Calculations on the (0001) surface of Ni3Sn [P63/mmc] (8.4 Å film) with DFT-PBE yield a calculated band gap of 0.0 eV. In the lab, bulk Ni3Sn (P63/mmc) shows a band gap of 0 eV (a metal, no gap).

With vdW-DF-cx, we obtain for the (110) surface of NiRu [P4/mmm] (7.2 Å film) (remark: doubtful: it includes the strain energy of another functional's geometry) a surface energy γ of 3.1 J m⁻².

With DFT-PBEsol, we obtain for Sc_Ti in alpha-titanium [P6₃/mmc] (1 in 36) a density of states N(E) averaged over approximately EF ± 0.4 eV of 1.276 states/eV per atom.

With r²SCAN+rVV10, we obtain for a sheet of Ge₂S₅Sb₂ [P-3m1] (2 layers) a cleaving energy of 0.3 J m⁻².